1. ordered Ti0.75Hf0.25O2 (Pm): HSE calculated smallest direct gap 4.763 eV
2. Cr1 Mn3 Te4 (C2/m): MACE-MPA-0 (machine-learned potential) formation energy -0.13 eV/atom
3. zinc-blende Sn0.5Ge0.5, P = 3 GPa: r²SCAN density of states at the Fermi level 0.003 states/eV per atom
4. Mn1 Os1 Ti2 (Fm-3m): GGA-PBEsol density of states within about 0.2 eV of the Fermi level 0.670 states/eV per atom, mean Fermi velocity 4.214 10⁵ m/s, spin polarisation near the Fermi level -29.51 %, largest spin moment on one atom 0.714 μB
5. PbSi2Ge3 (C2221): MACE-MPA-0 (machine-learned potential) bulk modulus 53 GPa
6. AlMoCo6 (P-6m2): SevenNet-l3i5 (machine-learned potential) volume 11.4 Å³/atom
7. fluorite-type PtIn2: GGA-PBEsol density of states within about 0.2 eV of the Fermi level 0.376 states/eV per atom, mean Fermi velocity 11.51 10⁵ m/s, shear modulus (Hill average) 30.66 GPa, Young's modulus (Hill average) 84.14 GPa, elastic constant C11 147.0 GPa, elastic constant C12 91.19 GPa
8. Bi2 Ni2 Sr1 Ti1 (R3m), -1.6% isotropic strain within the (0001) plane: GGA-PBEsol strain normal to the (0001) plane 1.914 %
9. Fe1 Sn2 (Fmmm): RPBE density of states within about 0.4 eV of the Fermi level 0.493 states/eV per atom, largest spin moment on one atom 1.708 μB [lab value: Fe1 Sn2 (C16 (CuAl2 type), I4/mcm): ordered moment 1.64 μB (for Fe, 5 K)]
10. Ba1 Nb2 O6 Sr1 (Fm-3m): LDA density of states within about 0.2 eV of the Fermi level 0.255 states/eV per atom
11. rock-salt TiN (Fm-3m), -2% uniaxial strain along [001]: PBE+D3(BJ)-ATM volume 9.2 Å³/atom [lab value: unstrained TiN (Fm-3m): volume 9.49 Å³/atom (diffraction)]
12. F1 N1 Sr1 Zn1 (P4/nmm): GGA-PBEsol calculated band gap 1.37 eV
13. Al4PAs3 (Cm): GFN1-xTB (tight binding) volume 21.5 Å³/atom
14. Nb1 O6 Sr2 Zr1 (P4/mmm), P = 16 GPa: GGA-PBE volume 12.9 Å³/atom
15. As1 Fe1 Re1 (P-62m), P = 7.5 GPa: GGA-PBE lattice constant a 5.863 Å, lattice constant c 3.877 Å, density 13.68 g/cm³, mean distance to the nearest neighbour 2.319 Å, shortest distance from Fe to its first shell of neighbours 2.231 Å, longest distance from Fe to its first shell of neighbours 2.872 Å
16. rhombohedral WS2, uniaxial [11-20] strain of -1.6%: PBE+D3(BJ) (remark: without LO-TO splitting) highest zone-center phonon 434 cm-1 [lab value: unstrained WS2 (P63/mmc): highest zone-centre phonon 438.3 cm⁻¹ (powder, 300 K, infrared reflectance)]